DFT results

cubic Au (gold) (Fm-3m), uniaxial strain ε = +1.5% along [001]
functional: WC
DOS within ~0.2 eV of EF: 0.288 states/eV per atom
mean magnitude of the group velocity on the Fermi surface: 13.25 10⁵ m/s
direction-averaged ωp: 8.860 eV
in-plane Drude plasma frequency: 8.863 eV
ωp ∥ c: 8.855 eV
direction-averaged resistivity scaling figure of merit (ρ0λ): 8.410 10⁻¹⁶ Ω m²
observed: unstrained Au (Fm-3m): plasma energy = 9 eV (approximate, Drude plasma energy), plasma energy = 9.01 eV (unscreened Drude value)

MgCaO2 (R3m), at 4 GPa
functional: DFT (r2SCAN)
lowest zone-centre optic mode frequency (negative when imaginary): 104.9 1/cm
average high-frequency dielectric constant: 3.075
long-wavelength refractive index n∞ averaged over polarisation directions: 1.754
birefringence (ne − no): -0.043

monoclinic Sn2Cu2Eu (C2/m)
functional: MACE-MPA-0 (machine-learned potential)
lowest zone-centre optic mode frequency (negative when imaginary): 66.03 1/cm

cubic SnCuIr2 (Fm-3m)
functional: DFT (r2SCAN)
ρ_calc: 15.84 g/cm^3
mean nearest-neighbour distance: 2.682 Å
lattice parameter a: 6.194 Å
average of the 8 shortest interatomic distances from the Sn site: 2.682 Å

tetragonal GaCu3 (I4/mmm)
functional: HSE12
remark: without LO-TO splitting
highest Γ-point phonon frequency: 218 1/cm

hexagonal ZnMgO2 (P6_3mc), P = 3 GPa
functional: DFT-LDA
calculated lowest direct band-gap energy E_dir: 1.747 eV
observed: ZnMgO2 (alloy, P63mc): band gap = 4.5 eV (film)

orthorhombic GaHf2In3Pd6 (Cmmm)
functional: DFT (PBEsol)
heat of formation: -0.64 eV per atom

Ti4CN3 (P2/m)
functional: hybrid DFT (HSE06)
DOS within ~0.2 eV of EF: 0.258 states/eV per atom

cubic TaAlCaSrO6 (F-43m)
functional: DFT (PBEsol)
remark: doubtful: two programs disagree under PBEsol
ε(0): 113.4

tetragonal Ag2MgSiSe4 (I-42m), uniaxial strain ε = -1.5% along [001]
functional: hybrid DFT (HSE06)
cell volume per atom: 25.3 Å³/atom

hexagonal ScCsS2 (P6_3/mmc), P = 6 GPa
functional: DFT (r2SCAN)
lowest zone-centre optic mode frequency (negative when imaginary): 58.54 1/cm
average high-frequency dielectric constant: 5.653
long-wavelength refractive index n∞ averaged over polarisation directions: 2.377
birefringence (ne − no): -0.176

orthorhombic ZnBeS2 (Pmn2_1)
functional: DFT (PBEsol)
lowest zone-centre optic mode frequency (negative when imaginary): 86.12 1/cm
average high-frequency dielectric constant: 5.766
long-wavelength refractive index n∞ averaged over polarisation directions: 2.401

NaMgBi (R-3m)
functional: DFT (PBEsol)
remark: without LO-TO splitting
highest Γ-point phonon frequency: 231 1/cm

trigonal PtCoHf2Ge2 (P3m1)
functional: DFT (PBEsol)
remark: without LO-TO splitting
highest Γ-point phonon frequency: 241 1/cm

orthorhombic Zn2CuAg (Pmm2)
functional: PET-OMAD-S (machine-learned potential)
cell volume per atom: 13.8 Å³/atom

triclinic W4Ti (P-1)
functional: DFT (r2SCAN)
DOS within ~0.4 eV of EF: 0.603 states/eV per atom

cubic SnNi2O4 (Fd-3m)
functional: DFT (PBEsol)
remark: not the ground state
lowest zone-centre optic mode frequency (negative when imaginary): 132.8 1/cm

tetragonal CuZn4Si (P4/mmm)
functional: PET-OMat-S (machine-learned potential)
elastic constant C44: 16.84 GPa
VRH Poisson's ratio: 0.405
polycrystalline longitudinal sound velocity: 3.852 km s⁻¹
isotropic aggregate VS: 1.538 km s⁻¹
Debye temperature derived from elastic moduli: 203.6 K

tetragonal CuIr2Sc3 (P4/mmm)
functional: DFT (r2SCAN)
heat of formation: -0.87 eV per atom

rhombohedral CsF3 (cesium trifluoride) (R-3m)
functional: hybrid DFT (HSE06)
calculated VBM–CBM gap: 4.41 eV

orthorhombic SnGe (Pmma)
functional: PET-MAD-S 1.6 (machine-learned potential)
remark: metallic, and in good metals electrons carry most of the heat; the lattice part leaves out scattering by electrons, so may be too high
directionally averaged lattice thermal conductivity κL at room temperature: 17.82 W/m·K
lattice thermal conductivity (κxx + κyy + κzz)/3 at room temperature with one isotope per element: 18.95 W/m·K

rhombohedral iron trifluoride (R-3c)
functional: r2SCAN+SOC
remark: not the ground state
largest on-site spin moment: 4.342 Bohr magnetons
largest orbital moment magnitude on any atom: 0.009 Bohr magnetons
observed: ordered moment = 4.45 μB (rhombohedral, for Fe, neutron diffraction)

rhombohedral Cd5SeTe4 (R3m), under biaxial strain of -3% in the (0001) plane
functional: DFT (r2SCAN)
remark: without LO-TO splitting
highest Γ-point phonon frequency: 190 1/cm

Cu2NiPt (P4/mmm), on the lattice of Cu2NiCo
functional: hybrid DFT (HSE06)
remark: doubtful: the average over energy may be far from the value at the Fermi level itself, and can even change the other way
DOS within ~0.2 eV of EF: 0.294 states/eV per atom